Simulation summary

| Compound | Symmetry | Case | Theory | Remark | Result | observed |
|---|---|---|---|---|---|---|
| In4Cu3Ni5 | P3m1, No. 156 | Pd replacing Cu (Pd(Cu)) (next to 5 In and 9 Ni), 1 in 9 | r²SCAN | - | density of states within about 0.4 eV of the Fermi energy 0.546 states/eV per atom | - |
| Bi2LiNa5O8 | Cmmm, No. 65 | - | LDA | doubtful: it includes the strain energy of another functional's geometry | formation energy per atom -1.60 eV atom⁻¹ | - |
| PdSr3Ba | Cmc21, No. 36 | (110) slab, 7.4 Å film | WC | - | electron work function 1.02 eV | - |
| Cu3Ni | Pmmn, No. 59 | (001) slab, 12.9 Å film | HSE06 | doubtful: it includes the strain energy of another functional's geometry | γ_surf 1.45 J m⁻² | - |
| AlLa6Te2 | P-62m, No. 189 | - | HSE06 | - | theoretical band gap Eg 0.00 eV | - |
| La4Si3 | I-43d, No. 220 | neutral interstitial N atom (N(i)), 28-atom cell, La-rich | LDA | doubtful: it includes the strain energy of another functional's geometry | defect formation enthalpy ΔHf -1.79 eV | - |
| PtLaAs | P63/mmc, No. 194 | Al replacing As (Al(As)), 1 in 12 | r²SCAN+SOC | doubtful: it includes the strain energy of another functional's geometry | energy of substitution 1.27 eV | - |
| LiO2 | Pa-3, No. 205 | - | MACE-MPA-0 (machine-learned potential) | - | atomic volume 9.8 Å3/atom | LiO2 (Fm-3m): volume 8.59 Å³/atom (diffraction) |